DFT results

NbI5 [P-1]; optB86b-vdW; energy of formation -0.4 eV/atom; vs experimental value: NbI5 (phase not stated): formation enthalpy -270 kJ/mol (298 K)
Li₂O₃Si [Cmc2₁, #36]; PET-MAD (a learned potential that was trained on r2SCAN), at its own relaxed structure and not DFT's; energy of formation -2.7 eV/atom; vs experimental value: formation enthalpy -1653 kJ/mol (orthorhombic)
chalcocyanite (CuO₄S); DFT (PBE); energy of formation -1.0 eV/atom; vs experimental value: formation enthalpy -771.4 kJ/mol (298 K)
rutile F₂Ni; revTPSS; energy of formation -1.7 eV/atom; vs experimental value: formation enthalpy -652 kJ/mol, or -2.25 eV/atom (rutile)
HoO₄P [I4₁/amd, #141]; r2SCAN+D3; energy of formation -3.4 eV/atom; vs experimental value: formation enthalpy -1972 kJ/mol (powder, 298.15 K, oxide-melt solution calorimetry)
orthorhombic ZnSb [Pbca]; HSE06, corrected for spin-orbit coupling; energy of formation -0.1 eV/atom; vs experimental value: formation enthalpy -3.5 kcal/mol (298 K)
Bi2O2Se [I4/mmm]; hybrid DFT (HSE06); energy of formation -0.9 eV/atom; vs experimental value: formation enthalpy -437.7 kJ/mol, or -0.9072 eV/atom (298 K, temperature dependence of measured decomposition pressure)
rocksalt BrK [Fm3̄m, #225]; optB88-vdW; energy of formation -1.9 eV/atom; vs experimental value: formation enthalpy -394 kJ/mol (298 K)
celestine (O₄SSr) [Pnma, #62]; MS2; energy of formation -2.3 eV/atom; vs experimental value: formation enthalpy -1467 kJ/mol (orthorhombic)
hexagonal AlO₃Y; RPBE; energy of formation -3.0 eV/atom; vs experimental value: AlO3Y (perovskite, Pnma): formation enthalpy -1813.4 kJ/mol, or -3.7589 eV/atom (298 K)
alpha-ClCs [Pm3̄m, #221]; DFT (PBEsol); energy of formation -2.0 eV/atom; vs experimental value: formation enthalpy -433 kJ/mol (ClCs type, 298 K)
iseite (Mn₂Mo₃O₈); DFT (LDA); energy of formation -2.0 eV/atom
GeMnP₂ chalcopyrite; hybrid DFT (HSE06); energy of formation -0.3 eV/atom
In₂Na₂S₆Si [Cc, #9]; rVV10; energy of formation -0.9 eV/atom
B19 PtTi; r2SCAN, corrected for spin-orbit coupling; energy of formation -1.0 eV/atom
Ca12Al14O33 [I-4]; DFT (PBEsol); energy of formation -3.1 eV/atom; vs experimental value: Ca12Al14O33 (I-43d): formation enthalpy -3.4104 eV/atom (298 K)
tetragonal BiOCl [P4/nmm]; LAK; energy of formation -1.5 eV/atom; vs experimental value: formation enthalpy -369 kJ/mol, or -1.27 eV/atom (tetragonal)
orthorhombic Br₃CsPb [Pnma, #62]; r2SCAN+rVV10, corrected for spin-orbit coupling; energy of formation -1.4 eV/atom
Al₂₀LaV₂ [Fd3̄m, #227]; HSE06+D3; energy of formation -0.2 eV/atom
CrB-type PdZr; r2SCAN+rVV10; energy of formation -0.7 eV/atom; vs experimental value: PdZr (Cm): formation enthalpy -122.6 kJ/mol (high-temperature mixing calorimetry at 1400 K)
B2 TiNi [Pm-3m]; DFT (PBE); energy of formation -0.4 eV/atom; vs experimental value: formation enthalpy -67.7 kJ/mol (B2, 298.15 K, calorimetry)
Ag8GeS6 [Pna21]; revPBE (remark: it relaxed far from the starting structure); energy of formation -0.1 eV/atom; vs experimental value: formation enthalpy -310 kJ/mol (298 K, EMF)
Zr5Pb3 [P63/mcm]; PET-OMat (a learned potential that was trained on PBE), at its own relaxed structure and not DFT's; energy of formation -0.3 eV/atom; vs experimental value: formation enthalpy -0.5244 eV/atom (high-temperature direct synthesis calorimetry)
zincblende GaN; DFT (PBE); energy of formation -0.4 eV/atom; vs experimental value: GaN (P63mc): formation enthalpy -160 kJ/mol